DFT results

barium zincate (BaZnO2) in Cmcm by DFT (r2SCAN) → volume 15.5 Å³ per atom [measured: BaZnO2 (P3121): volume = 16.84 Å³/atom (diffraction)]
MgSiPBi in I212121 by DFT (r2SCAN) → volume 26.1 Å³ per atom
TiCrC2 in R3m by DFT-PBEsol → volume 9.0 Å³ per atom
Ni4Ag4Ge in I4/mmm by MACE-MPA-0 (machine-learned potential) → volume 14.6 Å³ per atom